DFT results

According to AM05, half-Heusler titanium cobalt antimonide (F-43m, cubic) (2 GPa) (remark: doubtful: the differences between the cells may be largely numerical noise or rounding; without LO-TO splitting) has a highest zone-center phonon frequency of 264 cm-1. Experiment gives TiCoSb (half-Heusler, F-43m) at ambient pressure a highest zone-centre phonon of 264 cm⁻¹ (300 K, Raman spectroscopy). At the DFT-r2SCAN level, Mg2Si (Fm-3m) shows a computed band gap of 0.44 eV. As measured, it has a band gap of 0.77 eV (antifluorite, 0 K). At the DFT-PBEsol level, zinc-blende GaP (F-43m) shows a mean electron effective mass of 0.31 m_e. As measured, it has an electron mass of 0.35 m_e (zincblende). According to DFT-PBEsol, cubic diberyllium boride (Fm-3m, cubic) (using the Be2C cell parameters) has a mean distance to the nearest neighbour of 1.866 Å and a mean distance from the B site to its 8 nearest neighbours of 1.866 Å. According to PET-MAD-S 1.6 (machine-learned potential), tetragonal yttrium scandium indium nitride (YScInN3) (I4mm, tetragonal) has an elastic constant C44 of 122.3 GPa, a Poisson's ratio (Hill average) of 0.237, a longitudinal speed of sound in a polycrystal of 7.240 km/s, a transverse speed of sound in a polycrystal of 4.250 km/s and an elastic Debye temperature of 597.1 K. At the LDA (VWN) level, hexagonal diamond elemental silicon (+1.6% axial strain in the [11-20] direction) (remark: doubtful: the gap is so narrow that the bands may be crossed or inverted) shows a computed smallest direct gap of 0.732 eV. Experiment gives unstrained Si (diamond, Fd-3m) a smallest direct gap of 3.4 eV (approximate). At the DFT (LDA) level, rock-salt burnt lime (-1.6% axial strain in the [111] direction) shows a hole mass (harmonic mean over directions) of 0.822 m_e. At the WC level, tetragonal hafnium zirconium titanium nitride (Hf2ZrTiN4) (I-4m2, tetragonal) shows a volume of 11.1 Å³/atom. According to DFT-PBEsol, tetragonal NiLaBN (P4/nmm, tetragonal) has a phonon-limited resistivity at 300 K of 23.3 μΩ cm. According to PET-OMat-S+D3(BJ) (machine-learned potential), rhombohedral scandium yttrium nitride (ScYN2) (R3m, rhombohedral) has a lowest optical phonon at the zone centre (negative if imaginary) of 115.0 cm⁻¹. According to DFT-PBEsol, TiMoN (I41md) (remark: doubtful) has a Poisson's ratio (Hill average) of 0.301 and a longitudinal speed of sound in a polycrystal of 6.446 km/s. According to PW91, hexagonal nickel monoselenide (P63/mmc, hexagonal) (using the NiS cell parameters) has a density of states within about 0.2 eV of the Fermi level of 0.503 states/eV per atom and a largest spin moment on one atom of 0.000 μB. According to DFT (LDA), fluorite cadmium difluoride (Fm-3m, cubic) (+0.8% isotropic strain within the (001) plane) has an energy relative to the unstrained cell of 0.847 meV/atom and a mean in-plane stress, positive in tension of 1.696 GPa. According to rev-vdW-DF2, LiBaF3 (Pm-3m) (at 4 GPa) has a volume of 12.2 Å³/atom. According to MEAM (force field), 2H-carborundum (+1.6% isotropic strain within the (11-20) plane) has a volume of 10.6 Å³/atom. Experiment gives unstrained SiC (P63mc) a volume of 10.34 Å³/atom (diffraction). According to DFT-PBEsol, cubic boron nitride (F-43m, cubic) (-3% uniaxial deformation along [110], cell otherwise fixed) has a mean distance to the nearest neighbour of 1.534 Å, a shortest distance from N to its first shell of neighbours of 1.534 Å and a longest distance from N to its first shell of neighbours of 1.559 Å. At the DFT-PBEsol level, cubic metallic silver (Fm-3m, cubic) (+1.5% isotropic strain within the (001) plane) shows a longest distance from Ag to its first shell of neighbours of 2.909 Å. At the DFT-PBEsol level, cubic RuOs3Al4 intermetallic (Im-3m, cubic) shows a density of 12.10 g/cm³, a mean distance to the nearest neighbour of 2.590 Å, a lattice constant a of 5.982 Å, a mean distance from Os to its 8 nearest neighbours of 2.590 Å and a mean distance from Ru to its 8 nearest neighbours of 2.590 Å. At the DFT-r2SCAN level, hcp elemental cadmium (P63/mmc, hexagonal) shows a resistivity from phonons at 300 K (in the basal plane) of 8.816 μΩ cm, a resistivity from phonons at 300 K (along c) of 12.07 μΩ cm, an electron-phonon coupling constant λ of 0.541 and an electrons' mean free path at 300 K of 13.83 nm. When it is measured, the resistivity is 6.87 μΩ cm (single crystal, in the basal plane, 298 K), the resistivity is 7.79 μΩ cm (hexagonal, single crystal, along c, 273 K) and the electron–phonon coupling constant is 0.4. At the DFT-PBEsol level, TiP-type zirconium monoarsenide (+1.2% isotropic strain within the (0001) plane) shows a density of states within about 0.2 eV of the Fermi level of 0.319 states/eV per atom, an energy relative to the unstrained cell of 3.236 meV/atom and a mean in-plane stress, positive in tension of 2.112 GPa. At the PET-OMAD-S (machine-learned potential) level, trigonal mercury zinc sulfide (HgZn2S3) (P3m1, trigonal) shows a formation energy of -0.59 eV/atom. According to DFT-PBE, trigonal WSiC2 (P3m1, trigonal) has a volume of 11.9 Å³/atom. At the PBEsol0 level, rock-salt barium monotelluride shows a computed band gap of 2.87 eV. At the DFT-PBEsol level, rock-salt KCl (Fm-3m) (remark: without LO-TO splitting) shows a highest zone-center phonon frequency of 139 cm-1. As measured, it has a highest zone-centre phonon of 145.4 cm⁻¹.